Compound  Symmetry  Case  Theory  Remark  Result  experiment
AuGeP  P3m1  -  PBEsol  -  elastic constant C13 102.0 GPa; elastic constant C33 167.4 GPa; elastic constant C44 51.87 GPa; Poisson's ratio (Hill average) 0.344; longitudinal speed of sound in a polycrystal 4.109 km/s; transverse speed of sound in a polycrystal 2.003 km/s  -
gamma-P3N5  Imm2  -1% uniaxial strain along [100]  HSE06  -  theoretical band gap 4.2 eV  P3N5 (amorphous): optical gap = 5.1 eV (film, approximate value)
In3AlAs2Sb2  P3m1  at 6 GPa  MACE-MPA-0+D3(BJ) (machine-learned potential)  -  lowest optical phonon at the zone centre (negative if imaginary) 11.53 cm⁻¹  -
Ba2Cu3AgO4  C2/m  at 4.5 GPa  r²SCANh  -  theoretical band gap 2.7 eV  -
SnSi5  P2/m  -  LDA  -  bulk modulus 84 GPa  -
33R-silicon carbide  -  +0.5% biaxial strain in the (11-20) plane  r²SCAN  without LO-TO splitting  highest zone-center phonon frequency 956 cm-1  unstrained SiC (3-layer polytype, F-43m): highest zone-centre phonon = 795 cm⁻¹ (Raman)
K2Mg2AsP  P4mm  1 + 1 superlattice  PBEsol  -  formation energy -0.7 eV/atom  -
Li4SnSiS6  Cm  -  HSE06  -  volume 21 Å³/atom  -
CrBr2Cl  P1  -  DD-r²SCANH  -  largest spin moment on one atom 3.071 μB  -
Cu2CdSnSeTe3  Cm  +1.5% uniaxial strain along [010]  MACE-MPA-0 (machine-learned potential)  without LO-TO splitting  highest zone-center phonon frequency 186 cm-1  -
Ta2Si  P-3m1  -1% biaxial strain in the (10-10) plane  mBEEF  -  density of states within about 0.2 eV of the Fermi level 0.399 states/eV per atom; mean Fermi velocity 5.493 10⁵ m/s; energy relative to the unstrained cell 1.081 meV/atom; mean in-plane stress, positive in tension -1.139 GPa  -
Ta2WZrC4  Cmmm  -  OFR2  -  theoretical band gap 0.0 eV  -
CaCd2Al2Se6  P1  -  PET-OMAD-S (machine-learned potential)  -  bulk modulus 31 GPa  -
CrRe3Fe2Al2  Fmmm  -  PBEsol  -  formation energy 0.0 eV/atom  -
La6BiSe12  R-3  -  HISS  -  theoretical band gap 0.0 eV  -
Ba4Zn2Bi3P  Cm  -  PBEsol  doubtful: the gap is so narrow that the bands may be inverted  mean electron effective mass 0.54 m_e  -
Zn5Ag  P4/mmm  -  PBEsol  doubtful: two programs disagree under PBEsol  lowest optical phonon at the zone centre (negative if imaginary) 49.72 cm⁻¹  -
Ge2BiSbSe5  R3m  -  LDA  -  volume 25 Å³/atom  -
AuCrO2  Cmcm  -  PBEsol+U  -  mean electron effective mass 0.85 m_e  -
MgScCu2  Fm-3m  +2% biaxial strain in the (111) plane  r²SCAN  -  volume 16 Å³/atom  -
La3LuO6  P3m1  at 5 GPa  HSE06  -  volume 15 Å³/atom  -
Ba4RhAsBrCl  P2/m  +2% uniaxial strain along [010]  r²SCAN+D3(BJ)  -  theoretical smallest direct gap 1.259 eV  -
ZnSnO3 (zinc metastannate)  C2/m  -  mBEEF  -  theoretical smallest direct gap 1.608 eV  ZnSnO3 (R-3): optical gap = 3.7 eV (at an unstated temperature, by optical absorption)
Ge3P4  Fd-3m  -  r²SCAN  -  volume 19 Å³/atom  -